Simulation summary

Q: What does PBEsol+D3(BJ) give for Li6O2ClBr (P4/mmm) (+3.6% uniaxial strain along [001], other dimensions held)?
A: The energy difference ΔE with respect to the unstrained lattice is 4.665 meV per atom and the longitudinal stress in uniaxial tension (+) or compression (−) is 3.400 GPa.

Q: What does PET-OMat-S (machine-learned potential) give for Fe9MnPtPd (Pm)?
A: The modulus of rigidity (Hill average) is 55.44 GPa, the Young's modulus (Voigt–Reuss–Hill average) is 148.0 GPa, the Voigt-Reuss-Hill Poisson ratio ν_VRH is 0.335, the v_L (polycrystal) is 4.831 km s⁻¹, the polycrystalline transverse sound velocity is 2.406 km s⁻¹ and the Θ_D (elastic) is 347.1 K.

Task: estimate the DFT (LDA) result for a 2D form of GaSbSe3 (remark: doubtful).
Answer: ionisation energy 5.49 eV

Q: What does DFT-r2SCAN give for ordered Ge0.75Si0.25 (P-6m2)?
A: The volume per atom is 22.0 Å³ per atom.

Q: What does SevenNet-l3i5 (machine-learned potential) give for Sn8Ni3Co (P4/mmm) (remark: without LO-TO splitting)?
A: The maximum zone-center phonon frequency (no LO-TO splitting) is 130 cm⁻¹.

Q: What does DFT (LDA) give for Hf3Ag2La2O10 (I4/mmm)?
A: The volume per atom is 13.5 Å³ per atom.

Task: estimate the PBE+D3 result for Ga5P4As (I-4).
Answer: volume per atom 21.4 Å³ per atom

Q: What does LAK give for NbBiK2O6 (Pmm2) (on the lattice of K2TaNbO6)?
A: The density of states N(E) averaged over approximately E_F ± 0.2 eV is 0.073 states/eV per atom.

Task: estimate the WC result for ordered TiSi0.5Sn0.5 (Pmmm) (on the lattice of Ti2SiGe).
Answer: density of states N(E) averaged over approximately E_F ± 0.2 eV 0.599 states/eV per atom

Q: What does optB88-vdW give for NbZrSrLiO6 (F-43m)?
A: The formation energy per atom is -3.22 eV per atom.

Q: What does rVV10 give for Zr3CN2 (P-3m1) (+2% biaxial strain in the (0001) plane)?
A: The density of states N(E) averaged over approximately E_F ± 0.2 eV is 0.320 states/eV per atom, the energy difference ΔE with respect to the unstrained lattice is 14.13 meV per atom and the avg. in-plane stress (+ = tension) is 8.779 GPa.

Task: estimate the DFT (LDA) result for VInP2Cl2 (Pm).
Answer: largest local spin magnetic moment μ_spin 1.625 μB

Task: estimate the DFT (LDA) result for PtNi (P-6m2).
Answer: electronic DOS g(E_F) 1.771 states/eV per atom, spin polarization around the Fermi energy -75.11 % and largest local spin magnetic moment μ_spin 0.728 μB
Experimentally, Ni0.5Pt0.5 (alloy, Fm-3m) has an ordered moment of 0.28 μB (for Ni, magnetic diffuse neutron scattering).

Q: What does DFT-PBE give for GaAlP2 (R3m)?
A: The theoretical density is 3.157 g cm⁻³, the avg. NN distance r_NN is 2.382 angstrom, the length of lattice vector a is 3.893 angstrom, the c-axis lattice parameter is 19.07 angstrom and the average of the 4 shortest interatomic distances from the Ga site is 2.387 angstrom.

Q: What does DFT-PBE give for CrTiP (P-62m)?
A: The length of lattice vector a is 6.408 angstrom, the c-axis lattice parameter is 3.245 angstrom, the theoretical density is 5.648 g cm⁻³ and the avg. NN distance r_NN is 2.406 angstrom.
In the lab, CrTiP (P-62m) shows a = 6.4, c = 3.29 Å (diffraction).

Task: estimate the DFT-PBEsol result for B2 AlCo (Pm-3m).
Answer: volume per atom 11.2 Å³ per atom